Compound  Symmetry  Case  experiment  Theory  Volume [Å³/atom]
hexagonal RhCo  P-6m2, No. 187  (10-10)-plane biaxial strain: +1.2%  -  PBEsol  12.5
cubic TlBi  Pm-3m, No. 221  under an applied pressure of 1.5 GPa  -  PBEsol  28.5
trigonal HfSiO4 (hafnium silicate)  P-3m1, No. 164  under an applied pressure of 2 GPa  HfSiO4 (I41/amd) at ambient pressure: volume 10.73 Å³/atom (diffraction)  PBE  22.2
cassiterite (tin dioxide)  -  (001)-plane biaxial strain: -0.8%  unstrained SnO2 (P42/mnm): volume 11.91 Å³/atom (diffraction)  rigid-ion Morse (force field)  11.8
tetragonal CaNb2O6 (calcium metaniobate)  P4_2/mnm, No. 136  (001)-plane biaxial strain: -2.4%  unstrained CaNb2O6 (Pbcn): volume 12.41 Å³/atom (diffraction)  PBEsol  12.1
A-lanthanum oxide  -  -  La2O3 (Ia-3): volume 18.62 Å³/atom (diffraction)  PBE  16.8
PbZrO3  Pnma  -  PbZrO3 (Pbam): volume 14.27 Å³/atom (100 K, diffraction)  vdW-DF-cx  14.2
trigonal Cu3P (copper(I) phosphide)  P-3m1, No. 164  -  volume 13.03 Å³/atom (diffraction)  SevenNet-l3i5 (machine-learned potential)  12.7